First-principles data

## Mo3Al [Pm-3n], (110) surface, outer planes as cut: Mo2/Al2/Mo2/Mo2 at depths of 0.0/0.9/1.8/2.6 Å
optB88-vdW//rev-vdW-DF2 results
remark: not checked against measurements
E_vac − EF: 4.1 eV

## Pt2Si [I4/mmm, No. 139], (103) facet, outer planes as cut: Pt/Si/Pt/Pt at depths of 0.0/0.4/0.9/1.8 Å, axes: 4.0 × 4.0 × 6.0 Å
r2SCAN+rVV10//rev-vdW-DF2 results
remark: not checked against measurements
E_vac − EF: 5.1 eV
observed: Pt2Si (I4/mmm): work function = 5.6 eV

## NiAl [Pm-3m, No. 221], (210) facet, vicinal of (110), no reconstruction, 2nd-lowest-energy step termination at mid-range μ in PBEsol, lowest CN = 8 (Ni), Al step excess of −0.5 atoms per period over bulk and terrace contributions
RPBE on rescaled PBEsol geometries results
remark: not checked against measurements
E_vac − EF: 4.4 eV
observed: NiAl (CsCl structure (B2), Pm-3m): work function = 4.81 eV ((110) face, photoemission low-energy cutoff)

## Ir(111) under 3% of biaxial compression
RPBE results
E_vac − EF: 5.3 eV

## VAl3 [I4/mmm, No. 139], (103) facet, outer planes as cut: V/Al/Al/Al at depths of 0.0/0.6/1.1/1.7 Å, axes: 3.8 × 3.8 × 8.3 Å
optB88-vdW//rev-vdW-DF2 results
remark: not checked against measurements
E_vac − EF: 3.9 eV

## Ta(110)
PBEsol results
E_vac − EF: 4.9 eV

## Al-substituted Mo(110) with 25% Al in the first atomic layer
PBEsol results
remark: the added element's arrangement is assumed
E_vac − EF: 4.6 eV

## Ni2Si [Pnma], (111) surface, outer planes as cut: Ni/Ni/Ni/Ni at depths of 0.0/0.2/0.3/0.5 Å, axes: 5.0 × 3.7 × 7.0 Å
RPBE//rev-vdW-DF2 results
remark: not checked against measurements
E_vac − EF: 4.6 eV
observed: Ni2Si (Pnma): work function = 4.9 eV